{"compound": "full-Heusler Co₂MnGa", "system": "zinc replacing gallium (Zn_Ga), 1 in 8", "method": "DFT-PBE", "substitution energy [eV]": 0.92}
{"compound": "Ge₅C", "space_group": "P3m1, #156", "system": "neutral carbon vacancy (V_C), 24-atom cell", "method": "DFT-r2SCAN", "mean outward shift of the defect site's first shell of neighbours [Å]": -0.208, "largest shift of a host atom [Å]": 1.245}
{"compound": "In₂GaAsSb₂", "space_group": "Imm2, #44", "method": "PET-OMat-S (machine-learned potential)", "formation energy [eV/atom]": -0.14}
{"compound": "Co₂PtPdSi₂", "space_group": "P-4m2, #115", "method": "rSCAN", "density of states within about 0.4 eV of the Fermi level [states/eV per atom]": 0.459}
{"compound": "Ru3Sb", "space_group": "Pm-3m", "method": "DFT-r2SCAN", "density of states within about 0.2 eV of the Fermi level [states/eV per atom]": 1.567}
{"compound": "NiAs-type MoN(10-10)", "space_group": "P6₃/mmc, #194", "system": "5.0 Å film", "method": "MACE-MPA-0 (machine-learned potential)", "surface energy [J/m2]": 0.62}
{"compound": "Nb₂Cr₂CN(110)", "space_group": "P4mm, #99", "system": "4.3 Å film", "method": "DFT-r2SCAN", "density of states within about 0.2 eV of the Fermi level [states/eV per atom]": 0.498}
{"compound": "In₂GaAl₂P₅(010)", "space_group": "Cm, #8", "system": "4.0 Å film", "method": "PET-OMAD-S (machine-learned potential)", "surface energy [J/m2]": 0.70}
{"compound": "PtPdSi₂(100)", "space_group": "Pmn2₁, #31", "system": "10.6 Å film", "method": "PET-OMat-S (machine-learned potential)", "surface energy [J/m2]": 1.31}
{"compound": "InGa₄P₃As₂", "space_group": "Cm, #8", "method": "DFT-PBEsol", "shortest distance between two atoms [Å]": 2.356}
{"compound": "Mg₅ZnO₆(010)", "space_group": "Cmmm, #65", "system": "6.3 Å film", "method": "PBE+D3(BJ)", "electron affinity [eV]": 1.91}
{"compound": "ZnHfO₃", "space_group": "R3c, #161", "method": "DFT-PBE", "volume [Å³/atom]": 11.9}
{"compound": "HfPtSi2", "space_group": "Pmn21", "system": "(100) surface, 8.2 Å film", "method": "DFT-PBE", "density of states within about 0.2 eV of the Fermi level [states/eV per atom]": 0.385}
{"compound": "CdI2-type HfS₂", "system": "nanosheet, 4 layers", "method": "PBE+D3(BJ)", "ionization potential [eV]": 6.30}
{"compound": "Sb₃In₂(10-11)", "space_group": "P-3m1, #164", "system": "7.1 Å film", "method": "DFT-PBE", "surface energy [J/m2]": 0.23}
{"compound": "ordered Cs₀.₅Rb₀.₅O", "space_group": "Imm2, #44", "method": "DFT-PBE", "electron effective mass [m_e]": 0.60}
{"compound": "LaPd₂Sb₂(100)", "space_group": "P4/nmm, #129", "system": "9.2 Å film", "method": "DFT-r2SCAN", "remark": "doubtful: it includes the strain energy of another functional's geometry", "surface energy [J/m2]": 0.74}
{"compound": "IrMoO₅(010)", "space_group": "Amm2, #38", "system": "5.9 Å film", "method": "revPBE", "work function [eV]": 5.31}
{"compound": "In₂Sb₂Se₃Te₃", "space_group": "Cm, #8", "system": "nanosheet, 1 layer", "method": "HSE06@PBE", "ionization potential [eV]": 5.67}
{"compound": "Ga3AlAs4", "space_group": "P3m1", "system": "(11-20) surface, 10.0 Å film", "method": "TPSS", "remark": "doubtful: it includes the strain energy of another functional's geometry", "surface energy [J/m2]": 0.52}
{"compound": "1T-PtSe₂", "system": "nanosheet, 2 layers", "method": "rev-vdW-DF2", "ionization potential [eV]": 5.15}
{"compound": "Hf₄CN₃", "space_group": "Pm-3m, #221", "method": "DFT-PBEsol", "density of states within about 0.4 eV of the Fermi level [states/eV per atom]": 0.261}
{"compound": "Sn5Ge3Si2", "space_group": "Cm", "method": "DFT-r2SCAN", "density of states within about 0.4 eV of the Fermi level [states/eV per atom]": 0.087}
{"compound": "MnBi₂Te₄", "space_group": "R-3m, #166", "system": "nanosheet, 1 layer", "method": "PBE+D3(BJ)", "remark": "not the ground state", "computed band gap [eV]": 0.62, "experiment": "MnBi2Te4 (R-3m): band gap 0.06 eV (film, 2 layers, 7 eV laser ARPES)"}
{"compound": "beta-V2O5", "space_group": "P21/m", "system": "sheet, 1 layer", "method": "optB88-vdW", "remark": "doubtful", "hole mass (harmonic mean over directions) [m_e]": 4.219}
{"compound": "beta-BeO(001)", "system": "4.0 Å film", "method": "RPBE+D3", "remark": "doubtful: it includes the strain energy of another functional's geometry", "surface energy [J/m2]": 2.51}
{"compound": "rutile-type SiO₂", "method": "SevenNet-l3i5 (machine-learned potential)", "volume [Å³/atom]": 8.0, "experiment": "volume 7.75 Å³/atom (diffraction)"}
{"compound": "Hf₃TiC₂N₂(110)", "space_group": "P4mm, #99", "system": "9.1 Å film", "method": "DFT-PBE", "work function [eV]": 3.03}
{"compound": "TaSiC₂", "space_group": "R3m, #160", "system": "neutral antisite silicon on the tantalum sublattice (Si_Ta), 28-atom cell", "method": "DFT-PBE", "remark": "doubtful: the average over energy may be far from the value at the Fermi level itself, and can even change the other way", "density of states within about 0.4 eV of the Fermi level [states/eV per atom]": 0.329}
{"compound": "ordered Ge₀.₅Si₀.₅O₂(100)", "space_group": "Pmn2₁, #31", "system": "7.0 Å film", "method": "HSE06@PBE", "computed smallest direct gap [eV]": 2.909}
{"compound": "GeSn₂N₄", "space_group": "Pm, #6", "system": "aluminum replacing tin (Al_Sn) (site 1 of 4), 25% Al", "method": "RPBE", "remark": "doubtful: the moment doesn't fit the electron count, so bands are partly filled on this k-mesh", "net spin moment of the cell [μB]": 0.747, "largest spin moment on one atom [μB]": 0.303}
{"compound": "Sn₃SSe₅", "space_group": "P31m, #157", "system": "nanosheet, 2 layers", "method": "r²SCAN+D3(BJ)", "remark": "doubtful", "electron affinity [eV]": 5.32}